Calculated properties

Crystal; Space group; Method; Maximum local moment m_max [Bohr magnetons]; Js [T]; Magnitude of the spin polarisation of the Fermi-level density of states [%]; Lowest energy among non-FM spin configurations, referenced to FM [meV per magnetic atom]; experimental value
LaFeNi4; P6222, #180; DFT (r2SCAN); 2.96; 0.57; 54; 22.7; LaFeNi4 (alloy, P6/mmm): ordered moment = 2.11 μB (for Fe, 20 K, neutron powder diffraction)